First-principles data

Q: What does BEEF-vdW give for Tl2Te in C2/c?
A: The heat of formation is -0.33 eV/atom.
Experimentally, it has a formation enthalpy of -19.2 kcal/mol (298 K).

Task: estimate the revPBE result for half-Heusler niobium iron antimonide.
Answer: calculated band gap 0.53 eV
Measurements on it find a band gap of 0.41 eV (room-temperature FTIR reflectance).

Q: What does B3LYP give for tetragonal tungsten tetrachloride oxide (WOCl<sub>4</sub>) in I4, no. 79 (remark: it relaxed far from the starting structure)?
A: The heat of formation is -1.32 eV/atom.
In experiments on it, the formation enthalpy is -671 kJ/mol (298 K).

Task: estimate the rev-vdW-DF2 result for orthorhombic potassium tetrathioantimonate (K<sub>3</sub>SbS<sub>4</sub>) in Cmc2<sub>1</sub>, no. 36.
Answer: a-axis lattice constant 10.620 Å, b 11.239 Å and cell length c 7.661 Å
Experimentally, it has a = 10.731, b = 11.279, c = 7.709 Å (powder, 295 K, synchrotron X-ray diffraction, on the paper's own axes).

Q: What does r²SCAN+rVV10 give for NiCO3 in R-3c?
A: The μ<sub>spin</sub>(Ni) is 1.66 μB.
Experiment gives it an ordered moment of 1.9 μB (for Ni, at 4.5 K, by neutron diffraction, on a powder).

Task: estimate the PBE+D3 result for InTi<sub>2</sub>C MAX phase.
Answer: average volume per atom 14.6 Å³ per atom

Task: estimate the HSE06, corrected for spin-orbit coupling result for A15 SnV<sub>3</sub> in Pm-3n, no. 223.
Answer: heat of formation -0.44 eV/atom
Experiment gives it a formation enthalpy of -66.9 kJ/mol (cubic, 298 K).

Q: What does vdW-DF-cx give for ScOs2 in P63/mmc?
A: The average volume per atom is 16.4 Å³ per atom.

Q: What does PBE+U give for monoclinic chromium tetraphosphide (CrP<sub>4</sub>) in C2/c, no. 15?
A: The a-axis lattice constant is 5.229 Å, the b is 11.016 Å, the cell length c is 6.120 Å and the angle between the a and c axes is 112.27 deg.
In experiments on it, a = 5.192, b = 10.761, c = 5.77 Å (powder X-ray diffraction, on the paper's own axes).

Q: What does HSE06+D3 give for cubic neodymium hexaboride (NdB<sub>6</sub>) in Pm-3m, no. 221?
A: The average volume per atom is 9.7 Å³ per atom.
When NdB6 (Pm-3m) is measured, the volume is 10.05 Å³/atom (diffraction).

Task: estimate the BEEF-vdW result for Dy2O3 in Ia-3.
Answer: heat of formation -3.61 eV/atom
When it is measured, the formation enthalpy is -1863.1 kJ/mol (298 K).

Task: estimate the PBE0 result for cubic mercury(II) telluride in F-43m, no. 216.
Answer: calculated smallest valence-to-conduction band separation at the same k-point 0.41 eV
In the lab, HgTe (F-43m) shows a band gap of 0 eV (a semimetal, at an unstated temperature).